Q: What does DD-RSH-CAM give for SrZnO2 [No. 166]?
A: The calculated band gap is 5.37 eV.
When SrZnO2 (Pnma) is measured, the band gap is 3.95 eV (nanostructure, optical absorption edge).

Q: What does hybrid DFT (HSE06) give for a (10-10)-oriented surface of Cs2SrMnBr6 [No. 164] (13.3 Å film)?
A: The calculated band gap is 4.62 eV.

Task: estimate the hybrid DFT (HSE06) result for a (100)-oriented surface of BaCuPS4 [No. 82] (10.1 Å film).
Answer: calculated band gap 3.35 eV

Q: What does DFT (PBEsol) give for AgNiO2 [No. 15]?
A: The calculated band gap is 0.00 eV.